1. rhombohedral ZrCdN2 in R-3m: DFT (r2SCAN) net spin moment 0.00 μ_B/atom
2. TaVN2 in P-6: DFT-PBEsol net spin moment 0.00 μ_B/atom
3. tetragonal Ga4CoV6 in P4/mmm: DFT (LDA) computed energy band gap 0.00 eV
4. cubic TaNa7As4 in P-43m: r²SCAN+rVV10 atomic volume 25.3 Å3/atom
5. Ba2Pd3Ge5 in Ibam: DFT (r2SCAN) formation energy from the elements -0.62 eV/atom
6. cubic cesium hexafluorostannate (Cs2SnF6) in Fm-3m: DFT (r2SCAN) atomic volume 21.4 Å3/atom
7. Li2Mg5Hf10N16 in R-3m: DFT (r2SCAN) density ρ 9.72 g cm⁻³, E_hull (compound itself excluded from the hull) 33 meV atom⁻¹, cohesive energy 6.27 eV/atom, total DOS at the Fermi energy 0.12 per eV per atom
8. anti-CdCl2-type caesium oxide: hybrid DFT (HSE06) computed smallest direct gap 2.93 eV; vs expt.: smallest direct gap 2.2 eV (powder, 4.2 K, optical absorption)
9. orthorhombic Ag2BaSiS4 in I222: r²SCAN+rVV10 net spin moment 0.00 μ_B/atom
10. cubic ZnSr2TeO6 in Fm-3m: hybrid DFT (HSE06) atomic volume 12.6 Å3/atom
11. cubic chromium sulfur bromide (CrSBr) in F-43m: r²SCAN+rVV10 largest principal effective mass of holes 4.78 mₑ, energy separation between the highest and second-highest valence bands at the VBM k-point 0.06 eV, smallest splitting between the lowest and next conduction bands near the conduction band minimum 0.42 eV, minimum VB1–VB2 splitting over states near the VBM 0.00 eV
12. rock-salt barium monoxide: a calculation of effective masses (r²SCAN on HSE06's structure, without spin-orbit coupling) lowest hole effective mass in any crystal direction 1.03 mₑ, largest principal effective mass of holes 1.03 mₑ, energy separation between the highest and second-highest valence bands at the VBM k-point 0.24 eV, smallest splitting between the lowest and next conduction bands near the conduction band minimum 4.16 eV, minimum VB1–VB2 splitting over states near the VBM 0.15 eV